First-principles data

rock-salt CoO (space group Fm$\bar{3}$m, no. 225)
functional: vdW-DF2
atomic volume: 10.3 A^3/atom
observed: volume 9.65 Å³/atom (diffraction)

L21 HfNi$_{2}$Sn
functional: r²SCAN
atomic volume: 15.1 A^3/atom
observed: volume 15.19 Å³/atom (diffraction)

calcite-type CMnO₃
functional: r²SCAN+D3
remark: D3 may have made this false
atomic volume: 10.1 A^3/atom
observed: volume 10.28 Å³/atom (diffraction)

rutile IrO$_{2}$
functional: GGA-PBE
atomic volume: 10.9 A^3/atom
observed: volume 10.68 Å³/atom (diffraction)

MoO$_{7}$SeZn$_{2}$ (space group P2$_{1}$, no. 4)
functional: rVV10
atomic volume: 14.3 A^3/atom
observed: volume 13.87 Å³/atom (293 K, diffraction)

Heusler AlNi$_{2}$Ta
functional: r²SCAN+rVV10
atomic volume: 13.0 A^3/atom

CuIn$_{3}$K$_{2}$Se$_{6}$ (space group C2/c, no. 15)
functional: LDA
atomic volume: 27.4 A^3/atom
observed: volume 28.88 Å³/atom (293 K, diffraction)

UO (space group Fm-3m)
functional: GGA-PBE
atomic volume: 14.3 A^3/atom
observed: volume 14.89 Å³/atom (diffraction)

alpha-NaVO3 (space group C2/c)
functional: rev-vdW-DF2
atomic volume: 14.1 A^3/atom
observed: NaVO3 (Cc): volume 13.74 Å³/atom (diffraction)

CdGeLi$_{2}$S$_{4}$ (space group Pmn2$_{1}$, no. 31)
functional: r²SCAN
atomic volume: 21.3 A^3/atom
observed: volume 21.10 Å³/atom (296 K, diffraction)

claudetite I (As$_{2}$O$_{3}$)
functional: PET-OMat (a learned potential that was trained on PBE), at its own relaxed structure and not DFT's
atomic volume: 18.5 A^3/atom
observed: volume 15.41 Å³/atom (diffraction)

BaF$_{4}$Ni (space group Cmc2$_{1}$, no. 36)
functional: PBE+D3
atomic volume: 14.8 A^3/atom
observed: volume 14.59 Å³/atom (296 K, diffraction)

antifluorite Mg$_{2}$Si
functional: rVV10
atomic volume: 21.4 A^3/atom
observed: volume 21.34 Å³/atom (diffraction)

B2 AuTm
functional: r²SCAN+D3
atomic volume: 21.4 A^3/atom
observed: volume 21.80 Å³/atom (diffraction)

Ni$_{3}$O$_{6}$Te (space group R3, no. 146)
functional: MS2
atomic volume: 10.3 A^3/atom
observed: volume 10.37 Å³/atom (292 K, diffraction)

NaSb (space group P21/c)
functional: r²SCANh
atomic volume: 29.7 A^3/atom
observed: volume 29.80 Å³/atom (diffraction)